DFT results

[DFT-r2SCAN] Li2HCl(11-20) surface (space group R-3m), 8.3 Å thin film: electron affinity = 1.37 eV
[r2SCAN+D3(BJ)] MoSeTe (space group R3m), two-dimensional structure, 2-layer-thick film (remark: doubtful): electron affinity = 4.94 eV
[LAK] rocksalt CdS(001) surface, 10.8 Å thin film: electron affinity = 4.33 eV [observed: CdS (P63mc): electron affinity 4.5 eV (n-type)]
[rev-vdW-DF2] α-SnSe (space group Pnma), two-dimensional structure, 1-layer: electron affinity = 3.55 eV [observed: SnSe (orthorhombic (GeS-type, Pnma)): electron affinity 4.03 eV ((100) face, photoemission plus optical absorption)]